Calculated properties

SnMoSe4, freestanding sheet; DFT-PBE; average nearest-neighbor distance: 2.594 Å; thickness between the outermost atoms: 3.360 Å; unit-cell parameter a: 3.447 Å; b-axis lattice constant: 6.691 Å; mean distance between the selenium site and the 3 closest atoms: 2.698 Å
KNaH2 [P4/mmm], +4.5% shear strain between [110] and [001]; DFT (LDA); calculated energy band gap: 2.12 eV
rhombohedral Fe2Co4InAl [#166], (0001) in-plane biaxial strain of +3.6%; r2SCAN+rVV10; calculated energy band gap: 0.00 eV
W2TiRuO8 [Pm], +0.5% biaxial strain in the (001) plane; DFT-PBE; density of states within about 0.4 eV of the Fermi energy: 0.422 states/eV per atom; energy relative to the unstrained structure: 0.507 meV/atom; half-trace of the in-plane stress tensor (compression negative): 1.357 GPa
rhombohedral TlLaAsCl [#160]; DFT-PBEsol; hole effective mass (harmonic mean over directions): 0.794 m_e
orthorhombic Ti4GaAl3 [#47], (010) in-plane biaxial strain of +1.5%; MACE-MPA-0 (machine-learned potential); energy relative to the unstrained structure: 5.443 meV/atom; half-trace of the in-plane stress tensor (compression negative): 3.579 GPa
zinc-blende gallium mononitride [#216]; LAK; Hill-averaged Poisson ratio: 0.278; HV (empirical estimate): 13.42 GPa; longitudinal acoustic velocity (polycrystalline average): 7.005 km/s; S-wave velocity of the polycrystalline material: 3.883 km/s; Debye characteristic temperature from elastic data: 565.7 K [measured: Knoop hardness 1830 kgf/mm² (zincblende); GaN (P63mc): Poisson's ratio 0.23 (biaxial strain, survey of literature data, x-ray lattice strain), longitudinal speed of sound 7.799 km/s (single crystal, average of measured single-crystal elastic constants), transverse speed of sound 4.44 km/s (from the single-crystal elastic constants), Debye temperature 600 K (298 K)]
macedonite (lead titanium oxide), ε_biax = -3.6% in the (001) plane, all other strains zero; DFT-PBEsol; energy relative to the unstrained structure: 42.50 meV/atom; half-trace of the in-plane stress tensor (compression negative): -16.02 GPa
rhombohedral lanthanum gallium oxide [#167], +0.75% [0001] uniaxial strain; DFT-PBE; average electron effective mass: 0.47 m_e
tetragonal SrCaF4 [#129]; DFT-PBEsol; static k value: 8.0
orthorhombic ZnGeN2 [Pna21], +4.5% biaxial strain in the (001) plane; DFT-PBEsol; unit-cell parameter a: 5.705 Å; b-axis lattice constant: 6.709 Å; cell length c: 5.079 Å; density: 5.673 g cm⁻³; average nearest-neighbor distance: 1.935 Å; distance from germanium to the closest atom in its first coordination shell: 1.886 Å [measured: ZnGeN2 (Pna21): a = 5.454, b = 6.441, c = 5.194 Å (diffraction, on the paper's own axes)]
orthorhombic NbWCN [#31]; SevenNet-l3i5 (machine-learned potential); V/N: 10.8 A^3/atom
trigonal Ta2WCo9 [#164]; DFT-PBE; formation enthalpy: -0.18 eV per atom
monoclinic GaB3N2P2 [#8]; r2SCAN+D3(BJ); density: 3.275 g cm⁻³; average nearest-neighbor distance: 1.630 Å; unit-cell parameter a: 15.89 Å; b-axis lattice constant: 2.511 Å; cell length c: 5.143 Å; conventional-cell β: 108.2 °
rhombohedral aluminium oxide [#160], +0.8% [0001] uniaxial strain; DFT (LDA); energy relative to the unstrained structure: 0.623 meV/atom; σ (uniaxial, tension positive): 2.935 GPa
monoclinic In2GaAl3N6 [#8], (001) in-plane biaxial strain of +0.75%; PBE+D3 (remark: doubtful); hole effective mass (harmonic mean over directions): 0.579 m_e
LiAlTe2 [R3m]; GW (G0W0@PBE); calculated minimum direct band gap: 1.590 eV
tetragonal Ta2Be [#140]; DFT-PBEsol; calculated energy band gap: 0.00 eV
monoclinic TiTaGe2Si2 [#5]; DFT-PBE; density of states within about 0.2 eV of the Fermi energy: 0.285 states/eV per atom
trigonal In2Ga6Se5S3 [#156], (0001) in-plane biaxial strain of -1.5%; PBE+D3(BJ); calculated energy band gap: 0.89 eV
rhombohedral SnSi9 [#160]; MACE-MPA-0 (machine-learned potential); arithmetic mean of the Voigt and Reuss shear moduli: 39.54 GPa; VRH-averaged elastic modulus E: 101.7 GPa; C11: 137.9 GPa; C12: 50.55 GPa; C13: 44.71 GPa; C33: 159.6 GPa
TaMoSe4, freestanding sheet; DFT (r2SCAN); unit-cell parameter a: 3.408 Å; b-axis lattice constant: 5.912 Å; average nearest-neighbor distance: 2.557 Å; thickness between the outermost atoms: 3.326 Å; distance from selenium to the closest atom in its first coordination shell: 2.554 Å; longest center-to-vertex distance in the Se coordination polyhedron: 2.593 Å
rhombohedral NbTaC2 [#166]; DFT-PBE; V/N: 11.2 A^3/atom
Cd2TeSe [P-4m2], -4.5% biaxial strain in the (001) plane, other dimensions held; revPBE; calculated energy band gap: 0.66 eV